Computed values

Within PBEsol+DMFT, LaNiSn2 (space group Cmcm) (+0.8% biaxial strain in the (001) plane) is found to have a computed band gap of 0.00 eV.

Ta2Pt2S6TeSe (space group Cm) was studied in HSEsol, where its computed band gap equals 0.00 eV.

Within CAM-B3LYP, Cu4ZnCdGe2S2Se6 (space group Cm) (at 4.5 GPa) is found to have a computed band gap of 3.92 eV.

Within HSE06, PbTaNO2 (space group Imma) (on the lattice of BaTaNO2) is found to have a computed band gap of 1.72 eV.

BaTiTe3 (space group P3m1) was studied in GW (G₀W₀@PBE), where its computed band gap equals 0.68 eV.

LiSc4Ir2 (space group R-3m) was studied in HSE03, where its computed band gap equals 0.00 eV.

SrPdAuAsSb (space group P4/nmm) was studied in GGA-PBEsol, where its computed band gap equals 0.00 eV.

ordered Al2S0.5Se2.5 (space group C2/m) was studied in HSE06, where its computed band gap equals 0.95 eV.

Within revM06, C18H4F4N4S4 (space group P-1) is found to have a computed band gap of 3.44 eV.

CoPt3 (space group C2/m) (spins up-up-down-down) was studied in AM05, where its computed band gap equals 0.00 eV.

Within evGW0@r2SCAN, YSc4AlN6 (space group P3m1) is found to have a computed band gap of 1.07 eV.

C4S6 (space group P21/c) was studied in DSH, where its computed band gap equals 2.82 eV.

Within GAM, VSiP (space group P4/nmm) (on the lattice of TaSiP) is found to have a computed band gap of 0.00 eV.

Fe3Ga2Si4 (space group Cmcm) was studied in HISS, where its computed band gap equals 0.00 eV.

BaZn2As2 (space group P-3m1) was studied in TPSSh, where its computed band gap equals 0.83 eV. Measurements on BaZn2As2 (tetragonal ThCr2Si2-type (beta), I4/mmm) find a band gap of 0.23 eV (ceramic, four-probe dc conductivity).

MnIr8 (space group I4/mmm) was studied in r²SCAN, where its computed band gap equals 0.00 eV.